orthorhombic Ba3BiP [Pnma, no. 62]
functional: r2SCAN+rVV10
remark: without LO-TO splitting
highest optical phonon frequency at Γ: 240 cm⁻¹

monoclinic KLiTiSe3 [C2/c, no. 15]
functional: r2SCAN+rVV10
remark: without LO-TO splitting
highest optical phonon frequency at Γ: 363 cm⁻¹

Fe2Ni [Cmcm]
functional: r²SCAN
remark: without LO-TO splitting
highest optical phonon frequency at Γ: 321 cm⁻¹

monoclinic Zn2(O2)F4 [C2/m, no. 12]
functional: r2SCAN+rVV10
remark: without LO-TO splitting
highest optical phonon frequency at Γ: 1611 cm⁻¹

ZrV3O9 [Cc]
functional: r2SCAN+U
remark: without LO-TO splitting
highest optical phonon frequency at Γ: 1018 cm⁻¹

rhombohedral HfSn(BO3)2 [R-3, no. 148]
functional: r²SCAN
remark: has imaginary modes; without LO-TO splitting
highest optical phonon frequency at Γ: 1246 cm⁻¹

tetragonal Ba2CaWO6 [I4/m, no. 87]
functional: r²SCAN
remark: without LO-TO splitting
highest optical phonon frequency at Γ: 829 cm⁻¹
measured: highest zone-centre phonon 834 cm⁻¹ (powder, Raman)

tetragonal CrRhGeO6 [P42nm, no. 102]
functional: r2SCAN+U
remark: without LO-TO splitting
highest optical phonon frequency at Γ: 777 cm⁻¹

orthorhombic BaSrCu2O4 [Amm2, no. 38]
functional: r²SCAN
remark: without LO-TO splitting
highest optical phonon frequency at Γ: 591 cm⁻¹

Ag2MgGaF7 [Imma]
functional: r²SCAN
remark: has imaginary modes; without LO-TO splitting
highest optical phonon frequency at Γ: 583 cm⁻¹

FeSeS [Pmn21]
functional: r²SCAN
remark: without LO-TO splitting
highest optical phonon frequency at Γ: 389 cm⁻¹

ethylene glycol (C2H6O2)
functional: r2SCAN+rVV10
remark: without LO-TO splitting
highest optical phonon frequency at Γ: 3340 cm⁻¹

triclinic BaCrP2O7 [P-1, no. 2]
functional: r2SCAN+U
remark: without LO-TO splitting
highest optical phonon frequency at Γ: 1209 cm⁻¹

rhombohedral CuZnF6 [R-3, no. 148]
functional: r²SCAN
remark: without LO-TO splitting
highest optical phonon frequency at Γ: 562 cm⁻¹

BiPtSe [P213]
functional: r²SCAN
remark: without LO-TO splitting
highest optical phonon frequency at Γ: 166 cm⁻¹

tetragonal MnSnRuO6 [P42nm, no. 102]
functional: PBEsol+U
remark: without LO-TO splitting
highest optical phonon frequency at Γ: 752 cm⁻¹